At the r2SCAN level, InGa3As2N2 in No. 6 shows an average DOS within approximately ±0.4 eV of the Fermi level of 0.077 states/eV per atom, a frequency of the highest optical mode at Γ in the computed cell of 553.5 cm^-1 and a ΔH_mix relative to InGa3As4 (Pm) and InGa3N4 (Pm) of 236.3 meV/atom.
At the HSE06 level, Fr2Ga2As2O in No. 12 (remark: without LO-TO splitting) shows a top zone-centre optical mode of 648 cm^-1.
At the HISS level, Ga8As5Sb3 in No. 160 (fixed Al8As5Sb3 cell) shows a calculated lowest direct bandgap of 0.395 eV.
According to r2SCAN, AgMg2GaO4 in I-42m (+1.12% shear strain between [001] and [100]) has a strain energy of 0.267 meV/atom and a τ_shear of 0.605 GPa.
At the r2SCAN level, magnesium tin nitride in No. 141 shows a calculated electronic band gap of 2.22 eV. Experiment gives MgSnN2 (alloy, Fm-3m) a band gap of 2.3 eV.
At the r2SCAN+D3(BJ) level, Cs3RbSe2 in P-4m2 shows a calculated lowest direct bandgap of 2.190 eV.
At the RPA@r2SCAN level, TaV2N in No. 12 shows a ΔHf of -0.74 eV per atom.
According to r2SCAN, LaNiAl2 in No. 63 has a λe-ph of 0.335 and a mean free path le of conduction electrons at 300 K of 6.765 nm.